Calculated properties

formula; symmetry; theory; remark; theoretical E_g [eV]; lab value
C₁₄H₁₂BrClOS; P1; HSE06; -; 4.5; -
La4BiTe3; Cmmm; r²SCAN+rVV10; -; 0.0; -
LaRh₂GaP; P4/nmm; r²SCAN; -; 0.0; -
C₁₂H₁₂BiBr₃N₂; P1̄; HSE06; -; 3.9; -
TlBaFe₂Br₈; P1; HSE06; -; 1.6; -
NaPaN2; R-3m; r²SCAN; -; 2.2; -
K(IF₅)₂(HF₂); I4/mcm; r²SCAN; -; 5.4; -
Li2CdGeF8; Cmmm; HSE06; -; 6.4; -
RbLaCu₂P₂; P3̄m1; HSE06; -; 0.0; -
PrZnSbO; P4/nmm; HSE06; 4f levels left out; 0.8; -
Ga₂VCl₈; C2/c; HSE06; -; 3.8; -
Ba₃Mn₂TaO₉; C2/m; HSE06; -; 1.8; -
PtRh₂S₄; Fd3̄m; HSE06; -; 0.0; -
FrMgI₃; P6₃/mmc; HSE06; -; 4.0; -
Ti₃CrC₂As₂; P3m1; r²SCAN; -; 0.0; -
CoPS; P213; HSE06; -; 2.1; CoPS (pyrite-type derivative, tetragonal): band gap 0.4 eV (298 K)
Ca₂FeIr₄Si₃; P4̄m2; r²SCAN; -; 0.0; -
NdCuOTe; P4/nmm; HSE06; 4f levels left out; 2.2; band gap 2.26 eV (293 K, optical absorption edge)
Ca₂RuIrO₆; C2/m; HSE06; -; 1.4; -
C₁₂H₈CaN₂O₆; P2₁/c; HSE06; -; 3.9; -
K2(ClF4)(HF2); P-1; HSE06; -; 5.8; -
K₂Tl₂Se₂S; C2/m; HSE06; -; 0.4; -
Ba₅V₅O₁₄; C2; r²SCAN+U; -; 0.5; -
Ca₂ScGaSe₅; Cmc2₁; HSE06; -; 2.2; -
Ca₃AlP₃; P1̄; HSE06; -; 2.4; -
AgMn₃O₈; C2/m; HSE06; -; 0.9; -
Cs3Cu2HgCl9; P-3m1; HSE06; -; 0.5; -
V3Ir3Pt2; Immm; r²SCAN; -; 0.0; -
CeNiBr₆; P3̄1m; HSE06; -; 2.3; -
SrMnHfN₃; P2₁/m; r²SCAN; -; 0.2; -
RbMnSe₂; I4̄m2; HSE06; -; 0.0; -
Ti₂Se₃; R3̄; HSE06; -; 0.7; -